Calculated properties

crystal & symmetry & case & theory & remark & result & experiment \\
\hline
orthorhombic Lu3Ni2TaO9 & P212121, #19 & compare: mixture & PBEsol & - & GGA-PBEsol atomic volume 10.98 Å³ per atom; PBEsol formation energy -2.661 eV per atom; maximum atomic moment m_max at the PBEsol level 1.40 μB & - \\
tetragonal Ta11W3Pt2Se2 & P4mm, #99 & compare: mixture & PBEsol & - & GGA-PBEsol atomic volume 17.28 Å³ per atom; PBEsol formation energy -0.330 eV per atom & - \\
IrBe2 & Cmcm & compare: elements & PBEsol & - & GGA-PBEsol atomic volume 9.96 Å³ per atom; PBEsol formation energy -0.573 eV per atom & - \\
Gd(OH)3·H2O & P21 & compare: mixture & PBEsol & - & GGA-PBEsol atomic volume 8.20 Å³ per atom; PBEsol formation energy -1.722 eV per atom; maximum atomic moment m_max at the PBEsol level 6.84 μB & - \\
hexagonal LiCaBO3 & P63/m, #176 & compare: elements & PBEsol & - & GGA-PBEsol atomic volume 11.30 Å³ per atom; PBEsol formation energy -2.690 eV per atom & LiCaBO3 (Pbca): volume 10.30 Å³/atom (diffraction) \\
rhombohedral Mo2Te3Se & R3m, #160 & compare: mixture & PBEsol & - & GGA-PBEsol atomic volume 23.86 Å³ per atom; PBEsol formation energy -0.384 eV per atom & - \\
tetragonal LuOCl & P4/nmm, #129 & compare: structure & PBEsol & - & GGA-PBEsol atomic volume 15.60 Å³ per atom; PBEsol formation energy -3.070 eV per atom & LuOCl (phase not stated): formation enthalpy -227 kcal/mol (298 K) \\
tetragonal YFe2B2 & I4/mmm, #139 & compare: mixture & PBEsol & - & GGA-PBEsol atomic volume 11.85 Å³ per atom; PBEsol formation energy -0.489 eV per atom; maximum atomic moment m_max at the PBEsol level 0.63 μB & - \\
Be28Al3C14N3 & Imm2 & compare: mixture & PBEsol & - & GGA-PBEsol atomic volume 7.19 Å³ per atom; PBEsol formation energy -0.378 eV per atom & - \\
Ca(BH4)2 & P3121 & compare: structure & PBEsol & - & GGA-PBEsol atomic volume 11.23 Å³ per atom; PBEsol formation energy -0.349 eV per atom & - \\
Hf2Pd3 & P4/mmm & compare: mixture & PBEsol & - & GGA-PBEsol atomic volume 17.67 Å³ per atom; PBEsol formation energy -0.665 eV per atom & - \\
orthorhombic Ti2O3F2 & Cmmm, #65 & compare: mixture & PBEsol & - & GGA-PBEsol atomic volume 12.66 Å³ per atom; PBEsol formation energy -3.217 eV per atom & - \\
RhPdAs & Pnma & compare: mixture & PBEsol & - & GGA-PBEsol atomic volume 14.69 Å³ per atom; PBEsol formation energy -0.479 eV per atom & - \\
trigonal SrBe2CrN4 & P31c, #159 & compare: mixture & PBEsol & - & GGA-PBEsol atomic volume 11.93 Å³ per atom; PBEsol formation energy -0.895 eV per atom & - \\
Li2Mg5Ni3O10 & P-1 & compare: mixture & PBEsol & - & GGA-PBEsol atomic volume 8.88 Å³ per atom; PBEsol formation energy -1.960 eV per atom; maximum atomic moment m_max at the PBEsol level 0.94 μB & - \\
K2TiSiO5 & C2/m & compare: mixture & PBEsol & - & GGA-PBEsol atomic volume 18.14 Å³ per atom; PBEsol formation energy -2.632 eV per atom & - \\
Pd2CuSn & Fm-3m & compare: mixture & PBEsol & - & GGA-PBEsol atomic volume 15.10 Å³ per atom; PBEsol formation energy -0.414 eV per atom & - \\
NaLi2AlF6 & Pc & compare: mixture & PBEsol & - & GGA-PBEsol atomic volume 10.09 Å³ per atom; PBEsol formation energy -3.177 eV per atom & - \\
Ba6Dy3GaO12 & P2/c & compare: mixture & PBEsol & 4f levels left out & GGA-PBEsol atomic volume 16.54 Å³ per atom; PBEsol formation energy -2.915 eV per atom & - \\
tetragonal Na2In2GeS6 & I-42d, #122 & compare: mixture & PBEsol & - & GGA-PBEsol atomic volume 26.28 Å³ per atom; PBEsol formation energy -0.722 eV per atom & Na2In2GeS6 (Cc): volume 25.07 Å³/atom (293 K, diffraction) \\
rhombohedral Cr2(CN2)3 & R-3c, #167 & compare: mixture & PBEsol & - & GGA-PBEsol atomic volume 10.85 Å³ per atom; PBEsol formation energy -0.101 eV per atom; maximum atomic moment m_max at the PBEsol level 2.36 μB & - \\
rhombohedral BaRh2Zn & R-3m, #166 & compare: structure & PBEsol & - & GGA-PBEsol atomic volume 18.51 Å³ per atom; PBEsol formation energy -0.265 eV per atom & - \\
Zr5Sb3 & P63/mcm & compare: elements & PBEsol & - & GGA-PBEsol atomic volume 21.84 Å³ per atom; PBEsol formation energy -0.752 eV per atom; maximum atomic moment m_max at the PBEsol level 0.00 μB & - \\
Mg2Ru5Sn3 & C2/m & compare: mixture & PBEsol & - & GGA-PBEsol atomic volume 15.58 Å³ per atom; PBEsol formation energy -0.115 eV per atom & - \\